LaMnGe (P4/nmm) by PBEsol -> unit-cell edge length a 4.062 Å, unit-cell parameter c 7.422 Å; vs expt.: a = 4.254 Å
RaSrBr4 (R-3m), neutral Br vacancy (4-fold site), 24-atom cell by r²SCAN -> total spin magnetic moment of the cell 0.999 Bohr magnetons, maximum local spin moment 0.027 Bohr magnetons
orthorhombic USeTe (#62), (110) slab, 5.5 Å film by LDA -> total magnetic moment per atom 0.65 μ_B/atom
rhombohedral Ag6Al (#148), (0001) slab, 7.0 Å film by PBEsol (remark: doubtful) -> N(E) within ~0.2 eV of E_F 0.355 states/eV per atom
HfZrTaS6, Br_S defect (next to 1 Hf and 2 Zr) in a sheet, 1 in 18 by BEEF-vdW (remark: doubtful: the cells may differ in a second way, such as a distortion that only some of them made, so their differences needn't come from the stated change) -> N(E) within ~0.4 eV of E_F 0.381 states/eV per atom
rhombohedral Ti2PS2 (#166) by r²SCAN+D3(BJ) -> calculated bandgap energy 0.00 eV
A15 Ti3Ir, Bi_Ti defect, 1 in 24 by TM -> N(E) within ~0.4 eV of E_F 1.252 states/eV per atom
monoclinic KFeCl4 (#14) by MACE-MPA-0 (machine-learned potential) (remark: without LO-TO splitting) -> top zone-centre optical mode 381 cm^-1
monoclinic ordered Cd0.25Zn0.75S (#8) by HSE06 -> shortest interatomic distance 2.331 Å
Ca3SiO (Imma), P substituting for O, 1 in 6 by vdW-DF (remark: doubtful: it includes the strain energy of another functional's geometry) -> energy of substitution 5.92 eV
hexagonal SrHSBr (#186) by PBEsol -> volume 26.7 Å³ per atom
monoclinic ZrSe2I2 (#12), sheet, 2 layers by LDA -> calculated lowest direct bandgap 1.207 eV